[PET-OMat-S (machine-learned potential)] BeMgCdSSe₂ in Pmm2, 1 + 1 superlattice: cell volume per atom = 23.1 Å³/atom
[r²SCAN] Ru₂BC in P6̄m2, 1 + 1 superlattice: cell volume per atom = 9.9 Å³/atom
[r²SCAN+D3(BJ)-ATM] CeSnO₄ in P4/mmm, 1 + 1 superlattice: cell volume per atom = 12.2 Å³/atom
[r²SCAN+rVV10] YRh in P6₃/mmc: cell volume per atom = 21.8 Å³/atom; vs measured: YRh (Pm-3m): volume 19.77 Å³/atom (diffraction)
[PBEsol] TaWN in P4/nmm: cell volume per atom = 12.3 Å³/atom
[mBEEF] VMoNi₄ in Pmmn, 2 + 2 superlattice: cell volume per atom = 11.4 Å³/atom
[PET-MAD-S 1.6 (machine-learned potential)] Hf₃Te₂Se in R32: cell volume per atom = 22.0 Å³/atom
[AM05] CuInSeS in I2₁2₁2₁, 1 + 1 superlattice: cell volume per atom = 23.0 Å³/atom
[HSE06] ZrTl₆ in Fm3̄m: cell volume per atom = 28.1 Å³/atom
[PET-OMat-S (machine-learned potential)] Ti₄GaCuZn₆ in P2/c, 2 + 2 superlattice: cell volume per atom = 15.1 Å³/atom
[PET-OMat-S (machine-learned potential)] PtPdSi in P4/nmm: cell volume per atom = 15.3 Å³/atom
[HISS] CaRhGeN in P4/nmm: cell volume per atom = 16.4 Å³/atom
[r²SCAN] KCuC₂ in P4/mmm: cell volume per atom = 22.3 Å³/atom; vs measured: KCuC2 (P42/mmc): volume 22.92 Å³/atom (diffraction)
[MACE-MPA-0 (machine-learned potential)] Y2Pt2NiPdIn2 in P3m1, 1 + 1 superlattice: cell volume per atom = 20.1 Å³/atom
[HSE06] Ir₄CoPtNi₂ in P4̄m2, 1 + 1 superlattice: cell volume per atom = 12.8 Å³/atom
[PBEsol] BaSrZn₄Bi₄ in P4/mmm, 1 + 1 superlattice: cell volume per atom = 26.9 Å³/atom
[HSE06] RbCuC₂ in P4/mmm: cell volume per atom = 25.9 Å³/atom; vs measured: volume 24.47 Å³/atom (diffraction)
[r²SCAN] CaHfSb₂ in R3̄m: cell volume per atom = 28.0 Å³/atom
[PBEsol] L10 CoPt in P4/mmm: cell volume per atom = 12.9 Å³/atom; vs measured: volume 13.34 Å³/atom (diffraction)
[r²SCAN] V₄C₂SnGe in P3̄m1, 2 + 2 superlattice: cell volume per atom = 12.6 Å³/atom
[PBEsol] CoCuF₄ in Cmmm, 1 + 1 superlattice: cell volume per atom = 11.3 Å³/atom
[PBEsol] Ir2SnGe in Pmma, 1 + 1 superlattice: cell volume per atom = 17.7 Å³/atom
[r²SCAN] CsKAu₂Cl₈ in P1̄, 2 + 2 superlattice: cell volume per atom = 30.3 Å³/atom
[PBEsol] TaNbB4 in P6/mmm, 2 + 2 superlattice: cell volume per atom = 9.1 Å³/atom
[MACE-MPA-0 (machine-learned potential)] Ba₂TaNbO₆ in P4/mmm, 1 + 1 superlattice: cell volume per atom = 14.2 Å³/atom
[PBEsol] Hf₂Zr₄Pt₃Rh₃ in Pmmn, 2 + 2 superlattice: cell volume per atom = 18.0 Å³/atom
[r²SCAN+SOC] CdY₃Al₂ in P4/mmm: cell volume per atom = 24.3 Å³/atom
[HSE06] Ta₂Zn₃Pt₃ in Pmm2, 1 + 1 superlattice: cell volume per atom = 15.5 Å³/atom
[r²SCAN] TaPt3 in P-6m2: cell volume per atom = 15.9 Å³/atom; vs measured: TaPt3 (Pmmn): volume 15.39 Å³/atom (diffraction)
[HSE06+D3] YLuTa₂S₈ in P2/m, 2 + 2 superlattice: cell volume per atom = 23.2 Å³/atom
[MACE-MPA-0 (machine-learned potential)] Ru₃Co₂Cu in P3m1: cell volume per atom = 12.8 Å³/atom
[r²SCAN+rVV10] CrHfCN in I4̄m2, 1 + 1 superlattice: cell volume per atom = 10.7 Å³/atom